Computed values

At the revTPSS level, wurtzite MgTe [P63mc] shows an atomic volume of 34.1 Å3/atom. As measured, it has a volume of 32.42 Å³/atom (diffraction).